DFT results

Crystal & Symmetry & Case & experiment & Functional & Remark & Result \\
\hline
rutile-type SiO2 & - & Se incorporated on the Si sublattice, 25% Se doping & undoped SiO2 (P42/mnm): optical gap = 8.75 eV (single crystal, 290 K, optical absorption threshold) & hybrid DFT (HSE06) & - & calculated widest gap near the Fermi level 3.198 eV; calculated gap between filled and empty levels 3.198 eV \\
Cs2SrMnBr6 & P-3m1, trigonal & neutral Sr self-interstitial, periodic cell with 30 atoms & - & DD-r²SCANH & doubtful & calculated widest gap near the Fermi level 3.330 eV \\
hexagonal GaTe & P6_3/mmc, hexagonal & Sc incorporated on the Ga sublattice, on 1 of 16 sublattice sites & GaTe (P63/mmc): smallest direct gap = 1.45 eV (film, optical transmission) & r²SCAN+rVV10+SOC & - & calculated widest gap near the Fermi level 0.436 eV; calculated gap between filled and empty levels 0.436 eV \\
zircon-type LuVO4 & I4_1/amd, tetragonal & Na incorporated on the Lu sublattice, on 1 of 6 sublattice sites & undoped LuVO4 (I41/amd): band gap = 3.76 eV (optical absorption) & vdW-DF & - & calculated widest gap near the Fermi level 2.935 eV; calculated gap between filled and empty levels 0.000 eV \\
tetragonal zircon BiVO4 & I41/amd & H substituting for O, 1 in 24 & - & HISS & doubtful: the cell isn't fully relaxed & calculated widest gap near the Fermi level 3.398 eV; calculated gap between filled and empty levels 3.398 eV; net spin moment of the cell 1 μB; largest spin moment on one atom 0.738 μB \\
KAuSe & Cmcm & Hg substituting for Au, 1 in 8 & - & r²SCAN+rVV10 & doubtful & calculated widest gap near the Fermi level 0.527 eV \\
GeSi2 & P-3m1, trigonal & Sb incorporated on the Ge sublattice (next to 4 Ge), on 1 of 16 sublattice sites & - & DFT (r2SCAN) & - & calculated widest gap near the Fermi level 0.431 eV; calculated gap between filled and empty levels 0.000 eV \\
SrVSi2O7 & P21/m & In substituting for V, 1 in 4 & - & DFT (r2SCAN) & - & calculated widest gap near the Fermi level 1.709 eV; calculated gap between filled and empty levels 0.000 eV \\
TlInBr3 & R3 & Ga substituting for Tl (site 1 of 2), 1 in 6 & - & hybrid DFT (HSE06) & - & calculated widest gap near the Fermi level 2.350 eV; calculated gap between filled and empty levels 2.350 eV \\
Cd2Hg3Zn2Te7 & Cm, monoclinic & neutral Zn monovacancy (site 1 of 2), periodic cell with 42 atoms & - & hybrid DFT (HSE06) & doubtful: the run may have ended in a false, metastable or unconverged electronic or spin state & calculated widest gap near the Fermi level 0.494 eV; calculated gap between filled and empty levels 0.000 eV \\
MgZnGe3O8 & Cm, monoclinic & neutral Mg self-interstitial, periodic cell with 26 atoms & - & PBE0 & - & calculated widest gap near the Fermi level 4.139 eV; calculated gap between filled and empty levels 4.139 eV \\
cadmoselite (CdSe) & - & Nb incorporated on the Cd sublattice, 25% Nb doping & undoped CdSe (P63mc): band gap = 1.7 eV (bulk) & DSH & doubtful: the moment doesn't fit the electron count, so bands are partly filled on this k-mesh & calculated widest gap near the Fermi level 0.542 eV; calculated gap between filled and empty levels 0.000 eV; net spin moment of the cell 2.25 μB; largest spin moment on one atom 1.666 μB \\